{"formula": "CaNi35Zn44", "sg": "P-1, no. 2", "xc": "DFT (r2SCAN)", "volume per atom [Å3/atom]": 12}
{"formula": "Sc2Ru3RhAl4", "sg": "P4/mmm, no. 123", "xc": "DFT (r2SCAN)", "volume per atom [Å3/atom]": 15}
{"formula": "Ba3ScPt2Zn2O3", "sg": "P4/mmm, no. 123", "xc": "DFT (r2SCAN)", "volume per atom [Å3/atom]": 20}
{"formula": "Ba4GeTe2", "sg": "Pbam, no. 55", "xc": "r2SCAN+rVV10", "volume per atom [Å3/atom]": 44}
{"formula": "GaMoO2", "sg": "P2/c, no. 13", "xc": "DFT (r2SCAN)", "volume per atom [Å3/atom]": 12}
{"formula": "V5B12", "sg": "P6/mmm, no. 191", "xc": "DFT (PBEsol)", "volume per atom [Å3/atom]": 8}
{"formula": "Sr3AsBr3", "sg": "Pm-3m, no. 221", "xc": "DFT (r2SCAN)", "volume per atom [Å3/atom]": 35}
{"formula": "AgPbCu15Zn7Sn8S32", "sg": "P1, no. 1", "xc": "r2SCANh", "volume per atom [Å3/atom]": 20}
{"formula": "Sr16PdZr7O32", "sg": "P2/m, no. 10", "case": "non-spin-polarized", "xc": "r2SCAN0", "volume per atom [Å3/atom]": 15}
{"formula": "Fe3Co4Zn", "sg": "R-3m", "xc": "DFT (r2SCAN)", "volume per atom [Å3/atom]": 11}
{"formula": "Y4Au3ZnPb4", "sg": "P-43m, no. 215", "xc": "DFT (r2SCAN)", "volume per atom [Å3/atom]": 26}
{"formula": "UO2(SeO4) (uranyl selenate)", "sg": "P21/c, no. 14", "experimental value": "volume 15.43 Å³/atom (diffraction)", "xc": "r2SCAN+D4", "volume per atom [Å3/atom]": 15}
{"formula": "LiCu2TaSe4", "sg": "P-42m, no. 111", "xc": "DFT (r2SCAN)", "volume per atom [Å3/atom]": 25}
{"formula": "La2CeThN4", "sg": "P2/m, no. 10", "xc": "DFT (r2SCAN)", "volume per atom [Å3/atom]": 18}
{"formula": "RuTeS", "sg": "Pbca, no. 61", "xc": "r2SCAN+rVV10", "volume per atom [Å3/atom]": 19}
{"formula": "Ga2HfS4", "sg": "P3m1, no. 156", "xc": "r2SCAN+rVV10", "volume per atom [Å3/atom]": 22}
{"formula": "Ta2BN", "sg": "Cmcm, no. 63", "xc": "DFT (r2SCAN)", "volume per atom [Å3/atom]": 11}
{"formula": "Sc2Rh3Al9", "sg": "C2/c, no. 15", "xc": "DFT (r2SCAN)", "volume per atom [Å3/atom]": 16}
{"formula": "Mo2GeCAs", "sg": "R3m, no. 160", "xc": "DFT (r2SCAN)", "volume per atom [Å3/atom]": 16}
{"formula": "La5ThNbO12", "sg": "P1, no. 1", "xc": "DFT (r2SCAN)", "volume per atom [Å3/atom]": 16}
{"formula": "TaW2ReS8", "sg": "Cm", "xc": "vdW-DF3-opt2", "volume per atom [Å3/atom]": 18}
{"formula": "LaMn7Pt24", "sg": "Pm-3m, no. 221", "xc": "DFT (r2SCAN)", "volume per atom [Å3/atom]": 15}
{"formula": "Lu4Hf2C5", "sg": "C2/m", "xc": "DFT (r2SCAN)", "volume per atom [Å3/atom]": 16}
{"formula": "Ba3IrO6", "sg": "R-3c, no. 167", "xc": "DFT (r2SCAN)", "volume per atom [Å3/atom]": 18}
{"formula": "ordered In0.5Ga1.5O3", "sg": "Cm, no. 8", "xc": "DFT (r2SCAN)", "volume per atom [Å3/atom]": 11}
{"formula": "Pd2GaSb", "sg": "P21/c", "xc": "DFT (r2SCAN)", "volume per atom [Å3/atom]": 18}
{"formula": "Sr3Cu2Ge3", "sg": "Cmcm, no. 63", "xc": "DFT (r2SCAN)", "volume per atom [Å3/atom]": 25}
{"formula": "Ta5Te4", "sg": "I4/m", "xc": "DFT (PBEsol)", "volume per atom [Å3/atom]": 21}
{"formula": "W5Si6", "sg": "I4/mmm", "xc": "DFT (r2SCAN)", "volume per atom [Å3/atom]": 14}
{"formula": "PdCu3", "sg": "P4/nmm, no. 129", "experimental value": "PdCu3 (P4/mmm): volume 12.50 Å³/atom (diffraction)", "xc": "DFT (r2SCAN)", "volume per atom [Å3/atom]": 12}
{"formula": "CuAu5As", "sg": "P4/mmm, no. 123", "xc": "DFT (PBEsol)", "volume per atom [Å3/atom]": 17}
{"formula": "Hf2Rh5Ga", "sg": "Pbam", "xc": "DFT (r2SCAN)", "volume per atom [Å3/atom]": 15}